First-principles data

## HfTi2N3 (C2/m)
PBE results
volume per atom: 10.3 Å^3/atom

## BVC2 (R3m)
MACE-MPA-0 (machine-learned potential) results
remark: without LO-TO splitting
top zone-centre optical mode: 623 cm^-1

## MnPdSi (P-62m), cell parameters taken from NbMnSi
PBE results
net magnetization: 0.92 μB/atom

## C6Nb2SrTa (Cm), biaxially strained by -3.6% in the (010) plane
PBE results
maximum first-shell Sr–neighbour separation r_max: 2.779 Å
relative change in the (010) interplanar spacing: 3.842 %

## InGa2AlO6 (R3)
HSE06@PBE results
calculated E_g: 4.33 eV

## Bi-I, -1.5% biaxial strain parallel to (0001), zero out-of-plane strain
PBEsol results
remark: without LO-TO splitting
top zone-centre optical mode: 98 cm^-1
lab value: unstrained Bi (rhombohedral (A7), R-3m): highest zone-centre phonon = 98 cm⁻¹ (Raman)

## AlLa2O6Y (P3m1)
PBE results
remark: doubtful: it includes the strain energy of another functional's geometry
formation enthalpy: -3.12 eV atom⁻¹

## As2Nb3P2Ta (Cm), biaxially strained by -2% in the (001) plane
PET-OMat-S (machine-learned potential) results
strain energy per atom: 11.08 meV atom⁻¹
average in-plane stress (σ_xx + σ_yy)/2 (tensile > 0): -5.381 GPa

## Zr4MnAs (P4/mcc)
PBE results
largest on-site spin moment: 1.320 Bohr magnetons

## Co6Pd (P-3m1), biaxially strained by +1.5% in the (0001) plane
PBEsol results
relative change in the (0001) interplanar spacing: -0.923 %

## CoFe2 (I4/mmm)
PBEsol results
remark: not the ground state
mean Fermi velocity ⟨v_F⟩: 2.401 10⁵ m/s
largest on-site spin moment: 1.836 Bohr magnetons

## CuO4Y2 (I4/mmm)
PBEsol results
a-axis lattice constant: 3.825 Å
c-axis length: 11.55 Å
calculated density: 5.999 g cm⁻³
average nearest-neighbour interatomic distance: 2.092 Å
minimum distance from Cu to its nearest neighbors: 1.913 Å
maximum first-shell Cu–neighbour separation r_max: 1.913 Å
lab value: a = 3.86, c = 11.72 Å (powder, X-ray diffraction)

## NbMo2 (Fmmm), on the lattice of WMo2
PBEsol results
N(E) within ~0.2 eV of E_F: 0.521 states/eV per atom
mean Fermi velocity ⟨v_F⟩: 8.301 10⁵ m/s

## γ-TiCu (P4/nmm), +1.5% biaxial strain in the (110) plane
PBEsol results
relative change in the (110) interplanar spacing: -1.116 %

## Na2NbO6Ta (R3)
SevenNet-0 (machine-learned potential) results
polycrystalline shear modulus in the Voigt-Reuss-Hill approximation: 51.43 GPa
Hill Young's modulus E_H: 133.7 GPa
elastic stiffness constant C11: 199.2 GPa
elastic stiffness constant C12: 70.43 GPa
elastic stiffness constant C13: 69.26 GPa
elastic stiffness constant C33: 184.6 GPa

## MoS4W, sheet, +0.5% in-plane biaxial strain
r²SCAN results
calculated min. direct gap: 1.778 eV

## B31 NiSi, biaxially strained by +1.6% in the (001) plane
PET-OMat-S (machine-learned potential) results
volume per atom: 12.3 Å^3/atom
lab value: unstrained NiSi (Pnma): volume = 12.09 Å³/atom (diffraction)

## AlBSb2 (P-4m2)
revTPSS results
volume per atom: 23.5 Å^3/atom

## HfZrSe2Te2 (P-3m1), -1.5% biaxial strain in the (0001) plane
rev-vdW-DF2 results
N(E) within ~0.2 eV of E_F: 0.279 states/eV per atom
strain energy per atom: 4.621 meV atom⁻¹
average in-plane stress (σ_xx + σ_yy)/2 (tensile > 0): -1.753 GPa

## NiTiZn2 (Fm-3m)
PBEsol results
formation enthalpy: -0.24 eV atom⁻¹

## CMo (Cmcm), cell parameters taken from MoB
LAK results
N(E) within ~0.2 eV of E_F: 0.419 states/eV per atom
mean Fermi velocity ⟨v_F⟩: 5.838 10⁵ m/s

## SeSnTe4Zn4 (P4mm)
LDA results
calculated E_g: 0.00 eV

## AlBa2O6Ta (P4/mmm), biaxially strained by -1% in the (001) plane
MACE-MPA-0 (machine-learned potential) results
volume per atom: 13.3 Å^3/atom

## S5TaV (I4mm)
PBE results
N(E) within ~0.2 eV of E_F: 0.601 states/eV per atom